Computed values

We ran DFT (r2SCAN) on Co2Rh (C2/m) and found that its K0 is 211 GPa.
We ran DFT (r2SCAN) on Li2ScInO4 (I-4m2) and found that its K0 is 114 GPa.
When crednerite CuMnO2 is calculated with r2SCAN+U, the K0 is 129 GPa. In the lab, it shows a bulk modulus of 116 GPa (monoclinic distorted delafossite, powder, synchrotron XRD in diamond anvil cell).
We ran DFT (r2SCAN) on Ti33N38 (#123) and found that its K0 is 155 GPa.